First-principles data

TASK gives chalcopyrite zinc germanium arsenide (+2.4% biaxial strain in the (001) plane) a calculated bandgap of 0.81 eV. In experiments on unstrained ZnGeAs2 (I-42d), the band gap is 1.15 eV.